Calculated properties

We ran GFN1-xTB (tight binding) on AlB5N6 in Amm2 (remark: doubtful: it relaxed to a cell whose proportions differ from the given one's by over 8%) and found that its calculated smallest direct gap is 1.789 eV.
We ran MS2 on hexagonal VTiC2 in #187 and found that its density of states within about 0.2 eV of the Fermi level is 0.438 states/eV per atom and its mean Fermi velocity is 4.556 10⁵ m/s.
When trigonal ordered Ge0.75Sn0.25 in #164 is calculated with r²SCAN, the volume is 26 Å³/atom.
When ScBi2FeO6 in R3 (+2.25% shear strain between [11-20] and [0001]) is calculated with revPBE (remark: not the ground state), the largest spin moment on one atom is 3.960 μB.
When rock-salt barium selenide is calculated with WC, the calculated band gap is 1.8 eV. In experiments on it, the band gap is 3.42 eV (NaCl structure, 2 K, indirect, X-Gamma).
When MnFe3N in Pm-3m (-1% uniaxial strain along [110]) is calculated with PET-OMat-S (machine-learned potential), the volume is 11 Å³/atom.
When trigonal NbW3SSe7 in #156 (uniaxial strain ∥ [1-100]: +1%) is calculated with PBE+D3(BJ), the volume is 20 Å³/atom.
When InGaS2 in P4/mmm is calculated with PET-OMAD-S (machine-learned potential) (remark: without LO-TO splitting), the top optical phonon is 239 cm-1.
When hexagonal gadolinium(III) oxide in #164 (uniaxial strain ∥ [0001]: +2.4%) is calculated with rigid-ion Morse (force field), the energy relative to the unstrained cell is 1.811 meV/atom and the uniaxial stress, positive in tension is 1.611 GPa.
We ran LDA on rhombohedral Si4C3Ge in #160 and found that its density of states within about 0.2 eV of the Fermi level is 0.251 states/eV per atom.
When Zr5C2N3 in R-3m (+3% biaxial strain in the (0001) plane) is calculated with GGA-PBEsol, the volume is 13 Å³/atom.
We ran PBE+D3(BJ) on trigonal ordered HfS1.5Se0.5 in #156 and found that its calculated band gap is 0.6 eV.
When orthorhombic ordered Ge0.125Si0.875 in #35 (under an applied pressure of 4.5 GPa) is calculated with GFN1-xTB (tight binding), the volume is 22 Å³/atom.
We ran SCAN on B2 MgPd and found that its volume is 15 Å³/atom. Measurements on it find a volume of 15.78 Å³/atom (diffraction).
We ran GGA-PBEsol on monoclinic BaSO3 (barium sulfite) in #11 and found that its calculated smallest direct gap is 4.279 eV.
When orthorhombic ordered Ta0.5Nb0.5P in #44 (uniaxial strain ∥ [100]: -1%) is calculated with GGA-PBE (remark: doubtful: the k-mesh, or the interpolation on it, may be too coarse; without LO-TO splitting), the top optical phonon is 393 cm-1.
When rhombohedral BiRu2AsO6 in #146 is calculated with GGA-PBEsol (remark: without LO-TO splitting), the top optical phonon is 599 cm-1.
When cubic mercuric telluride in #216 is calculated with B3LYP, the calculated band gap is 0.5 eV. In the lab, it shows a band gap of 0.0 eV (zincblende, 298 K, zero-gap, direct).
When LiCH3O3 in Pna21 is calculated with AM05, the calculated band gap is 5.2 eV.
We ran PET-OMAD-S (machine-learned potential) on cubic Li2IrIn in #216 and found that its energy of formation is -0.2 eV/atom.
When Li3Fe3PdO8 in R-3m (+1.6% biaxial strain in the (0001) plane) is calculated with HSE, the calculated band gap is 2.6 eV.
When trigonal Si2TiO6 in #164 is calculated with GGA-PBEsol, the energy of formation is -2.2 eV/atom.
When rock-salt strontia in #225 (under an applied pressure of 20 GPa) is calculated with SCAN, the volume is 15 Å³/atom. Experimentally, SrO (Fm-3m) at ambient pressure has a volume of 17.19 Å³/atom (298 K, diffraction).
When monoclinic TaNbV2O10 in #6 (+2.4% equibiaxial strain in (100), other strain components zero) is calculated with r²SCAN, the calculated band gap is 2.0 eV.
When 2H-copper(I) aluminate is calculated with GGA-PBEsol, the lowest optical phonon at the zone centre (negative if imaginary) is 72.51 cm⁻¹.
We ran PBE+D3(BJ) on hexagonal TaMoS4 in #187 and found that its density is 6.214 g/cm³, its mean distance to the nearest neighbour is 2.434 Å, its lattice constant a is 3.228 Å, its lattice constant c is 12.00 Å and its mean distance from the Mo site to its 6 nearest neighbours is 2.416 Å.
When epsilon-bismuth trioxide (+1% equibiaxial strain in (100), other strain components zero) is calculated with PBE+D3, the calculated smallest direct gap is 2.328 eV. In the lab, unstrained Bi2O3 (β, tetragonal, P-421c) shows a band gap of 2.58 eV.
When rhombohedral Cs2LiGaCl6 in #166 (same cell size and shape as Cs2LiScCl6) is calculated with HSE, the calculated band gap is 4.6 eV.
When trigonal TiSnS3Se in #156 (-4.5% equibiaxial strain in (0001), other strain components zero) is calculated with LDA, the energy relative to the unstrained cell is 53.04 meV/atom and the mean in-plane stress, positive in tension is -10.17 GPa.
When Hf3CoRu2B3 in Amm2 (+1% biaxial strain in the (100) plane) is calculated with MACE-MPA-0 (machine-learned potential), the energy relative to the unstrained cell is 3.021 meV/atom and the mean in-plane stress, positive in tension is 3.782 GPa.
We ran GGA-PBEsol on trigonal Mn2ZnTe3 in #164 and found that its calculated band gap is 0.0 eV.
We ran GGA-PBEsol on rhombohedral ordered NaCl0.8Br0.2 in #166 ((11-20)-plane biaxial strain: +1.2%) and found that its energy relative to the unstrained cell is 0.928 meV/atom and its mean in-plane stress, positive in tension is 0.541 GPa.